Computed values

CoAuO2 (R-3m) was studied in DFT-PBEsol, where its E_f equals -0.78 eV per atom.
Ca2Ge3Cl2F12 (P1) was studied in r²SCAN+rVV10, where its E_f equals -2.92 eV per atom.
As measured, Zn3As2 (phase not stated) has a formation enthalpy of -133.9 kJ/mol (298 K). Zn3As2 (P-1) was studied in DFT (r2SCAN), where its E_f equals -0.20 eV per atom.
Within hybrid DFT (HSE06), Sr2Al3O6 (I-43m) is found to have an E_f of -3.04 eV per atom.
Within r²SCAN+rVV10, Rb3In10Sb7 (Cc) is found to have an E_f of -0.32 eV per atom.
K3V4O10(BO3) (P3) was studied in HSEsol, where its E_f equals -2.43 eV per atom.
Within r²SCAN+rVV10, MgBi2 (R-3m) is found to have an E_f of -0.07 eV per atom.
Within DFT (r2SCAN), In3O2 (R-3m) is found to have an E_f of -1.19 eV per atom.
InGaTe2 (R3m) was studied in HSE06+D3, where its E_f equals -0.36 eV per atom.
Measurements on LiNbO3 (rhombohedral, R3c) find a formation enthalpy of -1342 kJ/mol (powder, 298 K, oxide melt solution calorimetry with thermochemical cycle). Within hybrid DFT (HSE06), LiNbO3 (R3) is found to have an E_f of -2.62 eV per atom.
BaAgSb (P63/mmc) was studied in DFT (r2SCAN), where its E_f equals -0.93 eV per atom.
AgZn2GaSe4 (I-4) was studied in DFT (r2SCAN), where its E_f equals -0.67 eV per atom.
Within DFT (r2SCAN), CuMo2O7 (C2) is found to have an E_f of -1.77 eV per atom.
Within r²SCAN+rVV10, Ba3MgTe2S3 (P63/m) is found to have an E_f of -1.83 eV per atom.
Within r²SCAN+U, Cu2Pd3O8 (Cmmm) is found to have an E_f of -0.58 eV per atom.
Within r²SCAN+rVV10, Be5Te4S (I-4) is found to have an E_f of -0.58 eV per atom.
HfTi2TaN4 (Cmcm) was studied in DFT (r2SCAN), where its E_f equals -1.70 eV per atom.
Within r²SCAN+rVV10, ZnZrO3 (R-3c) is found to have an E_f of -2.85 eV per atom.
InAsTe3 (C2/m) was studied in r²SCAN+rVV10, where its E_f equals -0.18 eV per atom.
Within DFT (r2SCAN), Rb2Sn2O3 (Pmmn) is found to have an E_f of -1.57 eV per atom.
In4Se3S (P63mc) was studied in r²SCAN+rVV10, where its E_f equals -0.66 eV per atom.
Cu4Ge2HI4Br (P3m1) was studied in HSE06+D3, where its E_f equals -0.21 eV per atom.
Within DFT (r2SCAN), Ti3Cu2O (P4132) is found to have an E_f of -1.03 eV per atom.
Within PBE0, CaTa2O6 (P-31m) is found to have an E_f of -3.11 eV per atom.